In the lab, unstrained ZnS (sphalerite, F-43m) shows a band gap of 3.7 eV (0 K). trigonal ZnS [P3m1, no. 156] (+1% (10-10) biaxial strain) was studied in r2SCAN, where its calculated band gap equals 2.60 eV. Within AM05, orthorhombic Co2WSi2 [Fmmm, no. 69] is found to have a density of states within about 0.4 eV of the Fermi level of 0.749 states/eV per atom. Within HSE06, tetragonal ZrGeSb [P4/nmm, no. 129] is found to have a lowest optical phonon at the zone centre (negative if imaginary) of 101.6 cm⁻¹. In experiments on Ge0.75Sn0.25S (Pnma), the smallest direct gap is 1.43 eV (nanostructure, diffuse reflectance). Within N12-SX, SnGe3S4 [Pm] (on the lattice of SnGe3Se4) is found to have a calculated smallest direct gap of 2.193 eV. tetragonal LaRuIrB2 [I-4m2, no. 119] was studied in PBEsol, where its resistivity times mean free path, ρλ (in the basal plane) equals 28.21 10⁻¹⁶ Ω m², its resistivity times mean free path, ρλ (along c) equals 30.37 10⁻¹⁶ Ω m², its Poisson's ratio (Hill average) equals 0.253, its longitudinal speed of sound in a polycrystal equals 4.941 km/s, its transverse speed of sound in a polycrystal equals 2.841 km/s and its elastic Debye temperature equals 378.1 K. Within PBEsol, Pd5Ge [R32] (on the lattice of Pd5Sn) is found to have a density of states within about 0.2 eV of the Fermi level of 0.834 states/eV per atom. orthorhombic TaNbAs2O10 [Amm2, no. 38] was studied in SevenNet-0 (machine-learned potential), where its volume equals 15.5 Å³ per atom. Within rev-vdW-DF2, hexagonal SrMg5 [P6/mmm, no. 191] is found to have a volume of 28.3 Å³ per atom. trigonal Al6PAs2Sb3 [P3m1, no. 156] (-0.75% (0001) biaxial strain) was studied in revTPSS, where its calculated band gap equals 0.57 eV. Within HSE06+D3(BJ), CuAlCOCl4 [P-1] (-0.5% uniaxial strain along [100]) (remark: doubtful: the cell may not be fully relaxed) is found to have a calculated band gap of 5.55 eV. monoclinic Na2CaHfTe4 [P2/m, no. 10] (-2.4% (001) biaxial strain) was studied in r2SCAN, where its volume equals 29.7 Å³ per atom. Within optB88-vdW, Cs2Ca2Br5Cl [Amm2] (remark: doubtful: it includes the strain energy of another functional's geometry) is found to have a formation energy of -2.40 eV per atom. Within r2SCAN, orthorhombic Ba2Zn2SiPb [Amm2, no. 38] (remark: doubtful: the k-mesh, or the interpolation on it, may be too coarse) is found to have a lattice constant a of 9.964 Å. When BaZrO3 (Pm-3m) is measured, the volume is 14.73 Å³/atom (diffraction). rhombohedral BaZrO3 [R-3, no. 148] was studied in r2SCAN, where its volume equals 16.4 Å³ per atom. When unstrained BaMnGe (P4/nmm) is measured, the volume is 26.93 Å³/atom (diffraction). Within r2SCAN, BaMnGe [P4/nmm] (-3% biaxial strain in the (100) plane) (remark: doubtful: this method may have relaxed the cell to another structure than the given one) is found to have a volume of 30.3 Å³ per atom. Within MACE-MPA-0 (machine-learned potential), tetragonal Lu2S [P4/nmm, no. 129] is found to have a formation energy of -1.24 eV per atom. SrGaAlS4 [P4/nbm] was studied in HSE06, where its elastic constant C13 equals 16.50 GPa, its elastic constant C33 equals 117.3 GPa, its elastic constant C44 equals 20.75 GPa, its Poisson's ratio (Hill average) equals 0.241, its longitudinal speed of sound in a polycrystal equals 4.638 km/s and its transverse speed of sound in a polycrystal equals 2.708 km/s. Within r2SCAN, CsRbNa2BrCl3 [Cm] is found to have a mean electron effective mass of 0.42 electron masses. TiAu2Cu [P4/mmm] was studied in PET-OMat-S (machine-learned potential), where its lowest optical phonon at the zone centre (negative if imaginary) equals 77.43 cm⁻¹. Within HISS, InAl2P2Bi [P3m1] is found to have a calculated band gap of 0.00 eV. B2 RhAl (uniaxially strained by -2% along [110]) was studied in HSE06, where its lowest optical phonon at the zone centre (negative if imaginary) equals 270.4 cm⁻¹. As measured, unstrained CsF (Fm-3m) has a volume of 27.11 Å³/atom (diffraction). Within PET-OMAD-S (machine-learned potential), rock-salt CsF [Fm-3m] (+1.6% uniaxial strain along [001]) is found to have a volume of 26.5 Å³ per atom. Within r²SCAN+D3(BJ), rhombohedral Ga5N2As3 [R3m, no. 160] (lattice fixed to that of Ga5N2P3) is found to have a density of states within about 0.2 eV of the Fermi level of 0.052 states/eV per atom. rhombohedral CoPt2NiSi2 [R3m, no. 160] (+0.75% (0001) biaxial strain) was studied in PBEsol, where its density of states within about 0.2 eV of the Fermi level equals 0.333 states/eV per atom, its energy relative to the unstrained cell equals 1.154 meV/atom and its mean in-plane stress, positive in tension equals 1.673 GPa.